| crystal | symmetry | case | lab value | method | remark | result |
|---|---|---|---|---|---|---|
| Ge2SnTiO6 | No. 25 | - | - | revPBE | doubtful | reciprocal of the direction-averaged inverse hole effective mass 0.857 m0 |
| Au4Cu2Pd3Sn3 | No. 156 | - | - | DFT (LDA) | - | electronic DOS in a window of about ±0.4 eV centered on the Fermi energy 0.541 states/eV per atom |
| TiOF2 | P4/mmm | - | - | hybrid DFT (HSE06) | - | theoretical direct band gap 3.800 eV |
| B4N3P | P-6m2 | - | - | GFN1-xTB (tight binding) | doubtful: it relaxed to a cell whose proportions differ from the given one's by over 8% | Hill shear modulus 45.77 GPa; VRH Young's modulus 121.5 GPa; C11 598.4 GPa; C12 336.6 GPa; C13 8.40 GPa; C33 20.30 GPa |
| Zn5SSe4 | I-4m2 | - | - | DFT (PBEsol) | - | me* 0.11 m0 |
| FeHf2NbO8 | No. 35 | - | - | PET-OMat-S (machine-learned potential) | - | bulk modulus 195 GPa |
| TiSiC2 | No. 156 | - | - | DFT (LDA) | - | me* 0.89 m0 |
| Al4Se3S | No. 156 | - | - | PET-MAD-S 1.6+D3(BJ) (machine-learned potential) | - | wavenumber of the lowest-lying optical phonon at the Brillouin zone centre (negative if imaginary) 21.62 cm^-1 |
| Co4NiSi10 | C2/m | - | - | MACE-MPA-0 (machine-learned potential) | - | Hill shear modulus 70.56 GPa; VRH Young's modulus 188.5 GPa |
| SrHfSe6 | - | 2D form | - | DFT (r2SCAN) | - | electronic DOS in a window of about ±0.2 eV centered on the Fermi energy 0.301 states/eV per atom |
| 24R-zinc sulphide | - | ε_biax = +3% in the (11-20) plane, all other strains zero | - | DFT (PBE) | - | average nearest-neighbor distance 2.396 Å; shortest center-to-vertex distance in the S coordination polyhedron 2.395 Å; maximum first-shell bond length around sulfur 2.422 Å |
| ZrSnTe4 | P-3m1 | -0.5% biaxial strain in the (0001) plane | - | rVV10 | - | theoretical band-gap energy 0.00 eV |
| Ba2TiTaO6 | No. 123 | (001) plane strained biaxially by -2.25% | - | MACE-MPA-0 (machine-learned potential) | - | mean atomic volume 13.5 Å^3/atom |
| WMoS4 | No. 187 | (0001) plane strained biaxially by +2% | unstrained WMoS4 (alloy, P63/mmc): band gap = 1.4 eV (photoluminescence at ambient conditions) | HSE06@PBE | - | theoretical band-gap energy 1.16 eV |
| Tl4Ga4S3Se5 | No. 156 | (0001) plane strained biaxially by +1% | - | DFT (LDA) | - | E_strained − E_unstrained 1.326 meV/atom; mean in-plane stress (negative in compression) 0.831 GPa |
| MgSnO2 | No. 105 | - | - | r2SCAN+D3(BJ)-ATM | - | mean atomic volume 17.0 Å^3/atom |